stranskiite (As₂CuO₈Zn₂) was studied in r2SCAN, where its theoretical energy band gap equals 1.51 eV. Within HSE06@PBE, monoclinic CdMg₂O₆Zn₃ (space group Cm, no. 8) (+3% uniaxial strain along [010]) is found to have a theoretical energy band gap of 2.90 eV. Within PBEsol, orthorhombic F₆Hg₂Mg₂O (space group Pmmn, no. 59) is found to have a theoretical energy band gap of 1.94 eV. Within SCAN, monoclinic GeSb₈Si₅ (space group Pm, no. 6) (+3% uniaxial strain along [100], other dimensions held) is found to have a theoretical energy band gap of 0.00 eV. KYS2 (space group R-3m) (+3% biaxial strain in the (0001) plane) was studied in PBE, where its theoretical energy band gap equals 2.52 eV. In the lab, KYS2 (R-3m) shows an optical gap of 4.01 eV (at room temperature, from photoluminescence excitation spectra, on an Eu-doped single crystal). Within SCAN, tetragonal Hf₂NbO₈Zr (space group I4̄2m, no. 121) is found to have a theoretical energy band gap of 0.00 eV. Within PBEsol, rhombohedral CMgN₂ (space group R3̄m, no. 166) is found to have a theoretical energy band gap of 3.67 eV. cubic Ag₂AuCl₆Y (space group Fm3̄m, no. 225) (on the lattice of K2YAuCl6) was studied in PBE, where its theoretical energy band gap equals 0.00 eV. orthorhombic CsLaSeTe (space group Pmm2, no. 25) was studied in PBE, where its theoretical energy band gap equals 1.81 eV. Within PBEsol, rhombohedral Pd₂SiTeY₂ (space group R3m, no. 160) is found to have a theoretical energy band gap of 0.21 eV. tetragonal FS₃ScSr₂ (space group I4mm, no. 107) (at 4.5 GPa) was studied in HSE06, where its theoretical energy band gap equals 2.76 eV. rhombohedral Mg₂O₆SiTi (space group R3, no. 146) was studied in mBJ, where its theoretical energy band gap equals 4.66 eV. Heusler Co₂FeIn was studied in RPBE, where its theoretical energy band gap equals 0.00 eV. trigonal CdHgS₃Zn (space group P3m1, no. 156) was studied in PBE0@PBE, where its theoretical energy band gap equals 2.08 eV. HfZr4O10 (space group I4/m) (-1.5% biaxial strain in the (001) plane) was studied in LDA, where its theoretical energy band gap equals 3.14 eV. Within rev-vdW-DF2, trigonal BiGe₂SbTe₅ (space group P3m1, no. 156) is found to have a theoretical energy band gap of 0.38 eV.